DFT results

Q: What does rigid-ion Morse (force field) give for cubic BaZrO3 in Pm-3m (-2% biaxial strain in the (110) plane)?
A: The V/N is 14.4 Å³ per atom.
In the lab, unstrained BaZrO3 (Pm-3m) shows a volume of 14.73 Å³/atom (diffraction).

Task: estimate the r²SCAN+rVV10 result for cubic V6WSi in Pm-3, cubic.
Answer: V/N 13.4 Å³ per atom

Q: What does PBEsol give for monoclinic Sc5SiSeS3 in Cm, monoclinic (-3.6% biaxial strain in the (010) plane)?
A: The V/N is 17.0 Å³ per atom.

Task: estimate the r²SCAN+rVV10 result for PbCl2-type tin dichloride (started as P21/c).
Answer: V/N 26.0 Å³ per atom
In experiments on it, the volume is 26.49 Å³/atom (diffraction).

Q: What does PET-OMat-S (machine-learned potential) give for orthorhombic SnSiGe2 in Amm2, orthorhombic?
A: The V/N is 25.8 Å³ per atom.

Q: What does PET-MAD-S 1.6 (machine-learned potential) give for tetragonal ScTa2Ga4 in I4/mmm, tetragonal?
A: The V/N is 17.1 Å³ per atom.

Task: estimate the PET-OMat-S (machine-learned potential) result for PbZrO3 in R3c.
Answer: V/N 14.8 Å³ per atom
When PbZrO3 (Pbam) is measured, the volume is 14.27 Å³/atom (100 K, diffraction).

Task: estimate the SevenNet-0 (machine-learned potential) result for tetragonal Pb6Hg2TeSSe6 in I4mm, tetragonal.
Answer: V/N 29.3 Å³ per atom

Task: estimate the r2SCAN result for tetragonal Hf8Ru3Pt in P4/mmm, tetragonal.
Answer: V/N 18.6 Å³ per atom

Task: estimate the r2SCAN result for rhombohedral Mo2Ti3Hf2N7 in R3m, rhombohedral.
Answer: V/N 10.3 Å³ per atom

Q: What does r²SCAN+D3(BJ) give for hexagonal TaWS4 in P-6m2, hexagonal?
A: The V/N is 18.7 Å³ per atom.

Task: estimate the PBEsol result for monoclinic NaZr3O6 in Cm, monoclinic.
Answer: V/N 12.7 Å³ per atom